Simulation summary

crystal, space group, system, method, E_vac − E_CBM [eV], experiment
Ta2O5, Cmmm, "(010) surface, 13.0 Å film", PBE0@PBE, 3.71, Ta2O5 (phase not stated): electron affinity 3.3 eV
ordered Cd0.5Zn0.5Te (110), I-42d, film 8.9 angstroms in thickness, PBEsol, 3.64, -
baddeleyite-type hafnium oxide (001), -, film 7.8 angstroms in thickness, PBE, 3.05, HfO2 (phase not stated): electron affinity 2.5 eV
4H-ZnSe, P63mc, "(10-10) surface, 6.9 Å film", HSE06@PBE, 3.72, ZnSe (F-43m): electron affinity 4.09 eV (approximate value)
ordered Ga0.5Al0.5N (11-20), P3m1, film 7.9 angstroms in thickness, r2SCAN, 3.27, -
MgTe, -, "(10-10) film, about 12 Å thick, with Se for the outermost Te", PBE, 3.48, -
CuPt-ordered GaP0.5As0.5 (11-20), -, film 6.0 angstroms in thickness, PBE, 4.77, -
ilmenite-type LiNbO3, R-3, "(0001) surface, 4.6 Å film", LDA, 2.84, LiNbO3 (R3c): electron affinity 1.5 eV
wurtzite GaN, P63mc, "(10-10) surface, 11.2 Å film", HSE06@PBE, 3.87, "electron affinity 4.06 eV ((10-10) face, scanning tunnelling spectroscopy in vacuum)"
ordered InP0.8As0.2 (100), I-4m2, film 8.5 angstroms in thickness, revPBE+D3(BJ), 3.94, -
Y2Sc3N5, Immm, "(010) surface, 9.3 Å film", PBE, 3.15, -
ordered GeSe0.5Te0.5, P21/m, "nanosheet, 2-layer slab", HSE06@PBE, 3.28, -